Simulation summary

Compound & Space group & System & observed & Functional & Remark & Result \\
\hline
Ba₂OsH₆ & Fm3̄m & - & - & r2SCANh & - & theoretical widest band gap in the vicinity of the Fermi level 2.949 eV; theoretical gap between the highest occupied and lowest unoccupied levels 2.949 eV \\
In₄Al₂P₅As & Cm & neutral arsenic-on-phosphorus antisite defect (site 4 of 5), cell size N_atoms = 48 & - & HSE06 & - & theoretical widest band gap in the vicinity of the Fermi level 1.917 eV; theoretical gap between the highest occupied and lowest unoccupied levels 1.917 eV \\
Ge₂SiN₄ & I4̄2d & aluminum substitutional on germanium, 12.5% Al doping & - & mTASK & - & theoretical widest band gap in the vicinity of the Fermi level 3.760 eV; theoretical gap between the highest occupied and lowest unoccupied levels 0.000 eV \\
ordered K₂.₅Li₀.₅Sb & R3̄m & cadmium substitutional on lithium, on 1 of 4 sublattice sites & - & PBEsol & - & theoretical widest band gap in the vicinity of the Fermi level 0.552 eV; theoretical gap between the highest occupied and lowest unoccupied levels 0.000 eV \\
GeBi₂Sb₂Te₇ & P3̄m1 & arsenic substitutional on tellurium (next to 3 Sb), on 1 of 21 sublattice sites & - & rev-vdW-DF2 & - & theoretical widest band gap in the vicinity of the Fermi level 0.254 eV; theoretical gap between the highest occupied and lowest unoccupied levels 0.000 eV \\
Ga₃P₂As & P3m1 & germanium substitutional on gallium (site 4 of 6), on 1 of 18 sublattice sites & - & LDA & - & theoretical widest band gap in the vicinity of the Fermi level 0.507 eV; theoretical gap between the highest occupied and lowest unoccupied levels 0.000 eV \\
CuBC₄N₄ & P4̄3m & selenium substitutional on nitrogen, 12.5% Se doping & - & PBEsol & doubtful: the cells may differ in a second way, such as a distortion that only some of them made, so their differences needn't come from the stated change & theoretical widest band gap in the vicinity of the Fermi level 0.959 eV; theoretical gap between the highest occupied and lowest unoccupied levels 0.457 eV \\
AgCNS & Pnnm & selenium substitutional on sulfur, 6.25% Se doping & AgCNS (C2/c): band gap = 3.4 eV (powder, nanostructure, diffuse reflectance) & r2SCAN & - & theoretical widest band gap in the vicinity of the Fermi level 2.710 eV; theoretical gap between the highest occupied and lowest unoccupied levels 2.710 eV \\
K₂ScBiTe₄ & P2/m & tin substitutional on bismuth, on 1 of 4 sublattice sites & - & r2SCAN & doubtful: the moment doesn't fit the electron count, so bands are partly filled on this k-mesh & theoretical widest band gap in the vicinity of the Fermi level 1.078 eV; theoretical gap between the highest occupied and lowest unoccupied levels 0.000 eV \\
beta-Al₂TiO₅ & Cmcm & copper substitutional on aluminum, on 1 of 12 sublattice sites & - & HSE06 & doubtful & theoretical widest band gap in the vicinity of the Fermi level 2.474 eV \\
Cs₂Cu₂ZrTe₄ & C222 & hafnium substitutional on zirconium, on 1 of 4 sublattice sites & - & HISS & - & theoretical widest band gap in the vicinity of the Fermi level 2.211 eV; theoretical gap between the highest occupied and lowest unoccupied levels 2.211 eV \\
c-Zr3N4 & I-43d & Mn substituting for Zr, 1 in 12 & undoped Zr3N4 (cubic (c-Zr3N4), I-43d): band gap = 1.6 eV & HSE06 & doubtful: the moment doesn't fit the electron count, so bands are partly filled on this k-mesh & theoretical widest band gap in the vicinity of the Fermi level 0.592 eV; theoretical gap between the highest occupied and lowest unoccupied levels 0.000 eV; net spin magnetization integrated over the cell 3.75 Bohr magnetons; largest atomic spin magnetic moment 3.798 Bohr magnetons \\
orthorhombic Ba2SiO4 & Pnma & Ga substituting for Si, 1 in 4 & - & HISS & - & theoretical widest band gap in the vicinity of the Fermi level 4.738 eV; theoretical gap between the highest occupied and lowest unoccupied levels 1.020 eV; net spin magnetization integrated over the cell 1 Bohr magnetons; largest atomic spin magnetic moment 0.468 Bohr magnetons \\
zinkosite (ZnSO₄) & - & arsenic substitutional on oxygen (site 2 of 3), 3.12% As doping & - & HSE06 & doubtful & theoretical widest band gap in the vicinity of the Fermi level 2.453 eV \\
Na₂NiFeF₇ weberite & - & neutral krypton in an interstitial position, cell size N_atoms = 44 & - & HSEsol & not the ground state & theoretical widest band gap in the vicinity of the Fermi level 3.163 eV; theoretical gap between the highest occupied and lowest unoccupied levels 3.163 eV; net spin magnetization integrated over the cell 28 Bohr magnetons; largest atomic spin magnetic moment 4.234 Bohr magnetons \\
Ag2HgGeSe3Te & Cm & - & - & HISS & - & theoretical widest band gap in the vicinity of the Fermi level 0.697 eV; theoretical gap between the highest occupied and lowest unoccupied levels 0.697 eV \\
Na₂TlInS₄ & P2/m & neutral sodium monovacancy (site 2 of 2), cell size N_atoms = 32 & - & CAM-B3LYP & doubtful & theoretical widest band gap in the vicinity of the Fermi level 2.885 eV; theoretical gap between the highest occupied and lowest unoccupied levels 2.885 eV \\
tetragonal Ag₂HgI₄ & - & neutral iodine monovacancy, cell size N_atoms = 35 & Ag2HgI4 (I-4): band gap = 2.45 eV (nanostructure, diffuse reflectance) & r2SCANh & - & theoretical widest band gap in the vicinity of the Fermi level 1.017 eV; net spin magnetization integrated over the cell 1 Bohr magnetons; largest atomic spin magnetic moment 0.227 Bohr magnetons \\
ZrS₃ & P2₁/m & cadmium substitutional on zirconium, on 1 of 8 sublattice sites & undoped ZrS3 (monoclinic, P21/m): optical gap = 2.17 eV (single crystal, optical transmission) & rVV10 & - & theoretical widest band gap in the vicinity of the Fermi level 0.768 eV; theoretical gap between the highest occupied and lowest unoccupied levels 0.105 eV \\
MgVO₃ & Cmcm & - & - & HSE06 & doubtful & theoretical widest band gap in the vicinity of the Fermi level 4.030 eV \\
TiSiO₄ & P4̄2₁m & neutral titanium-on-silicon antisite defect, cell size N_atoms = 48 & - & HSE06 & - & theoretical widest band gap in the vicinity of the Fermi level 3.304 eV; theoretical gap between the highest occupied and lowest unoccupied levels 3.304 eV \\
KH₈N₃ & C222₁ & - & - & PBEsol & - & theoretical widest band gap in the vicinity of the Fermi level 2.560 eV; theoretical gap between the highest occupied and lowest unoccupied levels 2.560 eV \\
huntite-type YAl₃B₄O₁₂ & - & zinc substitutional on aluminum, on 1 of 6 sublattice sites & undoped YAl3B4O12 (R32): optical gap = 7.29 eV (vacuum-ultraviolet transmission cutoff) & HSE06 & - & theoretical widest band gap in the vicinity of the Fermi level 6.389 eV; theoretical gap between the highest occupied and lowest unoccupied levels 0.357 eV; net spin magnetization integrated over the cell 1 Bohr magnetons; largest atomic spin magnetic moment 0.215 Bohr magnetons \\
orthorhombic MgSiN2 & Pna21 & Mo substituting for Si, 1 in 8 & undoped MgSiN2 (wurtzite-type superstructure, orthorhombic, Pna21): band gap = 5.6 eV (powder, X-ray absorption and emission spectroscopy) & HSE06 & doubtful & theoretical widest band gap in the vicinity of the Fermi level 2.441 eV \\